crystal  symmetry  system  method  remark  result  expt.
Mg2Cd2STe3  Cm  -  HISS  -  average electron effective mass 0.19 m₀  -
NbPdZn2  -  (110) surface slab, film thickness ~8 Å, plane indexed on the ordered lattice  DFT (PBEsol)  -  electron work function 4.5 eV  -
(100)-oriented Rb2PdH4 surface  P4_2/mnm  14.5 Å thick film  r2SCAN meta-GGA  -  electron affinity (EA) 1.4 eV  -
Zn7S3Te3Se  Cm  -  Stillinger-Weber (force field)  -  cell volume per atom 24 Å^3/atom  -
Ge4C  P-1  Bi at the Ge position (Bi(Ge)) (site 1 of 4), 1/24 substitution  HSEsol  -  DOS within ~0.4 eV of EF 0.092 states/eV per atom  -
antiperovskite Sc3InN  Pm-3m  -  DFT (PBEsol)  -  DOS within ~0.4 eV of EF 0.452 states/eV per atom  -
AgAlS2  P3m1  C at the S position (C(S)) (4-fold site), 1/18 substitution  AM05  -  total spin magnetic moment of the cell 1.998 μB; largest local spin magnetic moment μ_spin 0.413 μB  -
Pb4S3Te  Pm  neutral Pb vacancy (V(Pb)) (site 1 of 4), 32-site supercell, all Δμ = 0 relative to the elemental phases  rVV10  -  energy of formation 2.4 eV  -
(010)-oriented CuBiO2 surface  C2/m  9.0 Å thick film  r²SCAN+D3(BJ)  -  IP 4.1 eV  -
Zr2TiC3  I4/mmm  -  PBEsol+DMFT  -  largest paramagnetic-state d-shell local moment at long times 0.000 μB; largest instantaneous d-shell moment m_inst 1.475 μB  -
Zr3Co3ZnHg2  Amm2  -  DFT-LDA  -  net magnetization 0.0 μB per atom  -
WPd4  I4/m  (001) surface, 7.6 Å film  DFT-LDA  -  electron work function 5.3 eV  -
NbRu3  P63/mmc  (0001) surface, 6.5 Å film  HSE06 hybrid DFT  -  DOS within ~0.2 eV of EF 0.704 states/eV per atom  -
Ti2PtNiAl2  P-6m2  (11-20) surface, 4.3 Å film  DFT (PBEsol)  -  electron work function 4.7 eV  -
(100)-oriented HfZrMo surface  I4mm  5.0 Å thick film  r²SCAN+SOC  -  electron work function 3.4 eV  -
(100)-oriented SrRuPF surface  P4/nmm  6.0 Å thick film  r2SCAN meta-GGA  -  DOS within ~0.2 eV of EF 0.379 states/eV per atom  -
HfZrCN  P4mm  -  r2SCAN meta-GGA  -  length of lattice vector a 3.264 angstrom; c-axis length 13.86 angstrom  -
(100)-oriented Mg2Cd3S5 surface  I-4m2  8.2 Å thick film  r2SCAN meta-GGA  -  electron affinity (EA) 3.8 eV  -
(110)-oriented Ti13Ni2 surface  P-1  8.3 Å thick film  r2SCAN meta-GGA  -  surface energy per unit area 2.2 J/m²  -
SrLaCu2As2  P-3m1  neutral Xe interstitial (Xe(i)), 24-site supercell, all Δμ = 0 relative to the elemental phases  r2SCAN meta-GGA  -  energy of formation 7.1 eV  -
(110)-oriented Ti3AuAl2 surface  P4/mmm  4.0 Å thick film  DFT (PBEsol)  -  surface energy per unit area 1.9 J/m²  -
RuPtP  -  (110) film, about 8 Å thick, with Au for the outermost Pt  v2-sregTM  -  DOS within ~0.2 eV of EF 0.568 states/eV per atom  -
AuAg5Te8  I-4  neutral C interstitial (C(i)), 28-atom host supercell  DFT (PBEsol)  -  maximum host-atom displacement Δr_max 0.676 angstrom  -
Mo2NiPd11Zn2  I4/mmm  -  r2SCAN meta-GGA  -  computed band-gap energy 0.0 eV  -
Sc3IrO6  R-3  neutral Ir vacancy (V(Ir)) (site 1 of 2), 40-atom host supercell  DFT (PBEsol)  -  largest local spin magnetic moment μ_spin 0.543 μB  -
Mn2Fe5Co  R3m  -  r2SCAN meta-GGA  -  cell volume per atom 10 Å^3/atom  -
Hf6CuGa2  P-62m  -  r²SCAN+SOC  -  DOS within ~0.4 eV of EF 0.821 states/eV per atom  -
MgRu2Ge2  I4/mmm  -  MS-B86bl  doubtful: it includes the strain energy of another functional's geometry  formation enthalpy -0.3 eV/atom  -
CsCOF3  P2_1/c  Al at the C position (Al(C)), 12.5% Al-doped  r2SCAN meta-GGA  -  total spin magnetic moment of the cell 1 μB; largest local spin magnetic moment μ_spin 0.782 μB  -
NiPt  P3m1  -  DFT (PBEsol)  -  DOS within ~0.2 eV of EF 1.551 states/eV per atom; spin polarization ratio near the Fermi energy -60.68 %; largest local spin magnetic moment μ_spin 0.813 μB  Ni0.5Pt0.5 (alloy, Fm-3m): ordered moment 0.28 μB (for Ni, magnetic diffuse neutron scattering)
(100)-oriented Ni2CuAl surface  I4/mmm  3.7 Å thick film  DFT-LDA  -  DOS within ~0.2 eV of EF 0.598 states/eV per atom  -
SmOBr  P4/nmm  -  PBEsol+SOC  -  net magnetization 1.7 μB per atom  -